{"compound": "cassiterite (tin dioxide)", "system": "biaxial ε_∥ = +1.5%, (001) plane", "method": "AM05", "hole mass (harmonic mean over directions) [m_e]": 1.440, "energy relative to the unstrained cell [meV/atom]": 4.572, "mean in-plane stress, positive in tension [GPa]": 4.032}
{"compound": "Al3PAs2", "space_group": "P3m1", "system": "-2% biaxial strain in the (10-10) plane", "method": "LDA", "calculated smallest direct gap [eV]": 1.964}
{"compound": "CuAu-ordered InGaP2", "space_group": "P-4m2", "method": "PBEsol", "lattice constant a [Å]": 3.991, "lattice constant c [Å]": 5.690, "density [g/cm³]": 4.515, "mean distance to the nearest neighbour [Å]": 2.418, "shortest distance from In to its first shell of neighbours [Å]": 2.523, "longest distance from In to its first shell of neighbours [Å]": 2.523}
{"compound": "magnesium germanium nitride", "space_group": "R3̄m", "system": "[0001] axis strained uniaxially by -0.8%", "method": "PET-OMAD-S (machine-learned potential)", "volume [Å³/atom]": 9.4}
{"compound": "ordered CdS₀.₅Se₀.₅", "space_group": "P4̄m2", "system": "[001] axis strained uniaxially by +1%", "method": "PET-MAD-S 1.6 (machine-learned potential)", "mean lattice thermal conductivity at 300 K [W/(m K)]": 9.431, "lattice thermal conductivity across the c axis at 300 K [W/(m K)]": 9.289, "lattice thermal conductivity along the c axis at 300 K [W/(m K)]": 9.715, "mean lattice thermal conductivity at 300 K with a single isotope of each element [W/(m K)]": 9.736}
{"compound": "zinc-blende magnesium sulfide", "experimental value": "MgS (Fm-3m): volume = 17.61 Å³/atom (diffraction)", "method": "optB88-vdW", "volume [Å³/atom]": 23.4}
{"compound": "InAuPdCu", "space_group": "P3m1", "system": "on the lattice of InAuPdSn", "method": "LDA", "density of states within about 0.2 eV of the Fermi level [states/eV per atom]": 0.350, "mean Fermi velocity [10⁵ m/s]": 7.528}
{"compound": "zinc-blende ZnS", "space_group": "F4̄3m", "system": "[001] axis strained uniaxially by -1.5%", "experimental value": "unstrained ZnS (zincblende, F-43m): band gap = 3.7 eV (300 K)", "method": "GW (G₀W₀@PBE)", "calculated smallest direct gap [eV]": 3.332}